* barium tetrafluoroborate (Ba(BF4)2) (No. 12): HSE06 hybrid DFT volume per atom 13.1 Å^3/atom; vs measured: volume = 12.61 Å³/atom (200 K, diffraction)
* Cs2P4S11 (No. 5): r2SCAN meta-GGA volume per atom 28.0 Å^3/atom